CaCrO4 (space group Imma) was studied in HSE06 hybrid DFT, where its calculated energy gap equals 4.19 eV.
The (100) surface of Co5 Fe2 Si1 (space group Pbam) (9.6 Å film) was studied in DFT (PBEsol), where its WF equals 4.31 eV.
The (10-10) surface of Al1 As2 Hf6 (space group P-62m) (6.3 Å film) was studied in r2SCAN+SOC, where its N(E) within ~0.2 eV of EF equals 1.060 states/eV per atom.
Al2 Ga1 N3 (space group P31m) was studied in r2SCAN meta-GGA, where its calculated direct band gap equals 3.962 eV. As measured, Al2 Ga1 N3 (alloy, P63mc) has a band gap of 4.87 eV (film, optical transmittance and reflectance).
ordered AgTe1.5S0.5 (space group Cc) was studied in HSE06 hybrid DFT, where its calculated energy gap equals 0.00 eV.
Within DFT (PBEsol), a thin (100)-oriented layer of Ca1 In1 N1 (about 11 Å thick (on the ordered crystal's own axes), with Tl for the outermost In) is found to have a WF of 3.26 eV.
Within DFT-LDA, an aluminum dopant on a boron site (AlB) in B2 Ca1 O6 Y1 (space group R-3) (1 in 8) (remark: doubtful: it includes the strain energy of another functional's geometry) is found to have a substitution energy E_sub of -0.85 eV.
Within r2SCAN meta-GGA, Au1 Ba1 Bi1 Pt1 Sb1 (space group P2_1/m) is found to have a volume per atom of 26.5 Å3/atom.
Within DFT-LDA, the (100) surface of ZrTi2In5 (space group I4/mmm) (4.3 Å film) (remark: doubtful: it includes the strain energy of another functional's geometry) is found to have a surface energy σ of 1.42 J/m².
Within HISS+SOC, the (010) surface of ordered GaP0.75Sb0.25 (space group Cm) (7.9 Å film) is found to have a CBM depth below vacuum of 3.88 eV.
Within r2SCAN meta-GGA, Co5 Mn1 Ni1 Pd1 (space group Amm2) is found to have a ΔHf of 0.02 eV per atom.
Within SevenNet-l3i5 (machine-learned potential), a tungsten dopant on a molybdenum site (WMo) in ordered MoAs0.5P0.5 (space group P-6m2) (1 in 18) is found to have a substitution energy E_sub of 0.57 eV.
Within LAK, a bismuth dopant on a magnesium site (BiMg) (site 1 of 2) in Mg3 Pb5 S8 (space group Amm2) (1 in 6) (remark: doubtful: it includes the strain energy of another functional's geometry) is found to have a substitution energy E_sub of 3.33 eV.
C3 Ta2 Ti1 (space group Pmmm) was studied in vdW-DF3-opt1, where its N(E) within ~0.4 eV of EF equals 0.318 states/eV per atom.
Within HSE06 hybrid DFT, the (11-20) surface of Ag1 Ca1 F3 (space group R3c) (8.9 Å film) is found to have a calculated direct band gap of 4.261 eV.
Within r2SCAN meta-GGA, a two-dimensional crystal of ordered TiSnS0.5Se3.5 (space group Cm) (1 layer) is found to have a N(E) within ~0.2 eV of EF of 0.169 states/eV per atom.